Simulation summary

With HSE06+D3, we obtain for Zn2P2SeS5 (C2/m, no. 12) an atomic volume of 19.5 Å³ per atom. Experimentally, NiAs (P63/mmc) has a volume of 14.07 Å³/atom (diffraction). With r²SCAN, we obtain for nickel arsenide (I4/mmm, no. 139) an atomic volume of 18.1 Å³ per atom. With r²SCAN, we obtain for HfO2: polar orthorhombic HfO2 with 1 C and 3 Si added, and 3 Hf removed, structure 9a39f1 an energy difference ΔE with respect to the starting configuration of -0.29 eV. With VASP (PBEsol with hybrid band edges), we obtain for Be-doped GaSb (10^18.55 cm⁻³) grown at 700 °C with an anion share of 0.7 a log₁₀ of the valence-band hole concentration in cm⁻³ of 18.65, a log₁₀ of the concentration of compensating charges in cm⁻³ of 15.51 and a supersaturation (μ − μ_sat) of -0.578 eV.